First-principles data

Within r²SCAN, CrB-type VB (space group Cmcm) is found to have an a of 3.033 Å, a cell parameter along the b axis of 8.011 Å, a c-axis lattice parameter of 2.959 Å, a mass density of 5.704 g/cm3, an average nearest-neighbor distance of 2.007 Å and a minimum first-shell coordination distance d_min of V of 2.226 Å. In the lab, it shows a = 3.06, b = 8.048, c = 2.972 Å (on the paper's own axes) and a density of 5.44 g/cm³ (CrB type, pycnometry).
Cs4CdSc2Cl12 (space group R-3m) (+1.12% shear deformation between [11-20] and [1-100]) was studied in PET-MAD-S 1.6 (machine-learned potential), where its energy difference ΔE with respect to the unstrained lattice equals 0.163 meV/atom and its τ_shear equals 0.153 GPa.
BaTiAs2O8 (space group P-3) (+4.5% biaxial (0001) strain at constant perpendicular cell length) was studied in ωB97X, where its calculated VBM–CBM gap equals 9.46 eV.
Within PET-OMat-S (machine-learned potential), CoTiRhSe4 (space group Cm) is found to have an atomic volume of 18.0 A^3/atom.
C6H14Cl4CoP2 (space group P21/c) was studied in HSE06+D3, where its atomic volume equals 11.7 A^3/atom.
Within r2SCAN+SOC, ZrRuOsAl (space group F-43m) (using the ZrRuFeAl cell parameters) is found to have a DOS near EF (about ±0.2 eV) of 0.718 states/eV per atom.
NbS (space group P-6m2) (+1.5% uniaxial deformation along [1-100]) was studied in r²SCAN, where its calculated VBM–CBM gap equals 0.00 eV.
Within GGA-PBEsol, L10 CoPt is found to have a DOS near EF (about ±0.2 eV) of 1.103 states/eV per atom, an average band velocity magnitude at EF of 3.954 10⁵ m/s, a spin polarisation of the electronic states near the Fermi level of -61.30 % and a max. atomic spin moment ms of 1.827 μ_B. When CoPt (P4/mmm) is measured, the ordered moment is 1.7 μB (for Co, on a powder).
Within PET-OMat-S (machine-learned potential), Sr3PtIn3Sn2 (space group P-62m) (-1% uniaxial deformation along [0001]) is found to have an atomic volume of 28.5 A^3/atom.
Within r²SCAN, V2C (space group P-3m1) is found to have a C33 of 485.6 GPa, a C44 of 78.30 GPa, a Poisson's ratio (Hill) of 0.287, a polycrystalline P-wave velocity of 8.220 km/s, a polycrystalline transverse sound velocity of 4.496 km/s and a Debye temperature ΘD from the average sound velocity of 676.1 K. In experiments on V2C (phase not stated), the Debye temperature is 490 K (calorimetric, low-temperature specific heat).
W2TiS2Se4 (space group P3m1) (-1.2% uniaxial deformation along [11-20]) was studied in rev-vdW-DF2, where its atomic volume equals 20.4 A^3/atom.
Within HSE, CdZnTe2 (space group P-4m2) is found to have a calculated VBM–CBM gap of 1.75 eV.
WPdSi (space group Pnma) was studied in AM05 (remark: doubtful: it includes the strain energy of another functional's geometry), where its E_form equals -0.28 eV atom⁻¹.
CH6F6N3As (space group R-3m) (pressure: 6 GPa) was studied in HSE06+D3(BJ), where its atomic volume equals 8.0 A^3/atom.
Within GGA-PBEsol, CoAl2 (space group Fm-3m) (remark: without LO-TO splitting) is found to have an ω_max(Γ) of 333 cm⁻¹.
Pt3Tl2SeS (space group R3m) was studied in r²SCAN (remark: doubtful: it relaxed to a cell whose proportions differ from the given one's by over 8%), where its lowest Γ-point phonon frequency excluding acoustic modes (imaginary reported as negative) equals 33.25 cm⁻¹.
Within SCAN+rVV10, Ti2NbCu6 (space group P6/mmm) is found to have a DOS near EF (about ±0.2 eV) of 0.473 states/eV per atom.
Within MS1, ScB3N4 (space group Amm2) is found to have a hole effective mass (harmonic mean over directions) of 1.146 m_0.
Hf2NbMo3 (space group R-3m) (+2% (0001) biaxial strain) was studied in HSE, where its atomic volume equals 18.6 A^3/atom.
InGaCl6 (space group C2) was studied in GW (G₀W₀@HSE06), where its photon energy at which the absorption coefficient reaches 10 μm⁻¹ equals 6.959 eV, its spectral reflectance at 589 nm equals 7.690 %, its refractive index at a wavelength of 589 nm equals 1.767, its extinction coefficient at 589 nm equals 0.000, its refractive index at a wavelength of 193 nm equals 2.103 and its extinction coefficient at 193 nm equals 0.000.
C5H5NTe3 (space group P-1) was studied in r2SCAN+D3(BJ), where its maximum first-shell C–neighbour separation r_max equals 1.486 Å.
La6UO12 (space group R-3) was studied in r²SCAN, where its hole effective mass (harmonic mean over directions) equals 3.275 m_0.
YZnSn2 (space group P4/nmm) was studied in LDA, where its calculated VBM–CBM gap equals 0.00 eV.
RuIr2Si2 (space group P-3m1) was studied in GGA-PBEsol, where its E_form equals -0.57 eV atom⁻¹.
Fe7Pt9 (space group I4/mmm) was studied in GGA-PBEsol (remark: not the ground state), where its net magnetization equals 0.23 Bohr magnetons per atom.
Within PBEsol+DMFT, Ti2MnAu9 (space group P4/mmm) is found to have a maximum long-time d-shell magnetic moment in the paramagnetic phase of 3.788 μ_B and a largest instantaneous d-electron local moment of 3.850 μ_B.
WC-type NbN (+3% shear deformation between [11-20] and [1-100]) was studied in LAK, where its calculated VBM–CBM gap equals 0.00 eV. Measurements on unstrained NbN (Fm-3m) find a band gap of 0 eV (a metal, no gap).
Within GGA-PBEsol, Mn3Ge (space group Pm-3m) (ε = +3% along [001], all other strain components zero) is found to have an element-resolved orbital moment for the most magnetic element of 0.012 μ_B, an energy difference ΔE with respect to the unstrained lattice of 7.398 meV/atom and a σ (uniaxial, tension positive) of 6.843 GPa.
Within GGA-PBEsol, C15 ZrMo2 (space group Fd-3m) is found to have a lowest Γ-point phonon frequency excluding acoustic modes (imaginary reported as negative) of 170.4 cm⁻¹.
Ga4N3P (space group R3m) (pressure: 8 GPa) was studied in HSE, where its calculated VBM–CBM gap equals 0.00 eV.
Within PET-MAD-S 1.6 (machine-learned potential), SrPb2N2 (space group P-3m1) is found to have an E_form of -0.26 eV atom⁻¹.
V2Sn3S6Se4 (space group P3m1) was studied in MACE-MPA-0 (machine-learned potential) (remark: doubtful: it includes the strain energy of another functional's geometry), where its E_form equals -0.46 eV atom⁻¹.